Calculated properties

Mo6CoIr [Pm-3] by SCAN (remark: doubtful: it includes the strain energy of another functional's geometry) => ΔH_f -0.02 eV per atom
TaNbMoWSe8 [Pmm2] by rSCAN (remark: doubtful: it includes the strain energy of another functional's geometry) => ΔH_f -0.82 eV per atom
K5Sr2P3 [I4/mmm] by PBE => ΔH_f -0.50 eV per atom
ZrSiS (zirconium silicon sulfide) [P4/nmm] by r2SCAN => ΔH_f -1.36 eV per atom
InGaO3 [R-3] by LDA (remark: doubtful: it includes the strain energy of another functional's geometry) => ΔH_f -1.95 eV per atom
YCI [C2/m] by PET-OMat-S (machine-learned potential) (remark: doubtful: it includes the strain energy of another functional's geometry) => ΔH_f -0.97 eV per atom
Mo4Se3STe4, 2D slab by PBE => ΔH_f -0.47 eV per atom
HgTe [F-43m] by MS2 (remark: doubtful: it includes the strain energy of another functional's geometry) => ΔH_f -0.16 eV per atom [measured: formation enthalpy = -32.2 kJ/mol, or -0.167 eV/atom (cubic, 298 K)]
Al4Ga2PAs2Sb3 [Pm] by TPSS (remark: doubtful: it includes the strain energy of another functional's geometry) => ΔH_f -0.26 eV per atom
Mg2TiSn3O10 [Cm] by PBEsol (remark: doubtful: it includes the strain energy of another functional's geometry) => ΔH_f -2.25 eV per atom
In5As4Sb [Cm] by LDA (remark: doubtful: it includes the strain energy of another functional's geometry) => ΔH_f -0.17 eV per atom
Sr2Pd2In [C2/c] by r2SCAN => ΔH_f -0.71 eV per atom
IrNiSi2 [Pmm2] by RPBE (remark: doubtful: it includes the strain energy of another functional's geometry) => ΔH_f -0.47 eV per atom
In2O3 (indium oxide) [C2/m] by PBEsol => ΔH_f -1.56 eV per atom [measured: In2O3 (Ia-3): formation enthalpy = -925.8 kJ/mol (298 K, Kubaschewski thermochemical tables)]
D019 NbCo3 by RPBE (remark: doubtful: it includes the strain energy of another functional's geometry) => ΔH_f -0.15 eV per atom [measured: NbCo3 (phase not stated): formation enthalpy = -14.1 kcal/mol (298 K)]
In3GaSe4 [Cm], 2D slab, layer count 1 by revPBE+D3(BJ) (remark: doubtful: it includes the strain energy of another functional's geometry) => ΔH_f -0.38 eV per atom
K8SnPbI12 [P2/m] by PBEsol => ΔH_f -1.37 eV per atom
CuAg2TeS3Cl [Cm] by AM05 => ΔH_f -0.12 eV per atom
Mg2Zn4S3Te3 [Cm] by PET-OMat-S+D3(BJ) (machine-learned potential) => ΔH_f -0.73 eV per atom
tetragonal diiron boride [I4/mcm] by BLYP (remark: doubtful: it includes the strain energy of another functional's geometry) => ΔH_f -0.15 eV per atom [measured: formation enthalpy = -71.13 kJ/mol (298 K)]
AuCuSn2 [P3m1] by SevenNet-0 (machine-learned potential) => ΔH_f -0.12 eV per atom
Bi3SbSeTe5 [Cm] by MACE-MPA-0+D3(BJ) (machine-learned potential) => ΔH_f -0.24 eV per atom
TaMoSe4, 2D slab by WC => ΔH_f -0.71 eV per atom
HfGe2Si3N8 [Pm] by r2SCAN+D3(BJ) (remark: doubtful: it includes the strain energy of another functional's geometry) => ΔH_f -0.90 eV per atom